First-principles data

formula; observed; theory; result
B1 CsI; CsI (Pm-3m): volume = 47.62 Å³/atom (diffraction); DFT (PBEsol); mean atomic volume 55.8 Å³/atom
t-Se; bulk modulus = 9.1 GPa (hexagonal, 298 K); r2SCAN+D3(BJ); bulk modulus K 19 GPa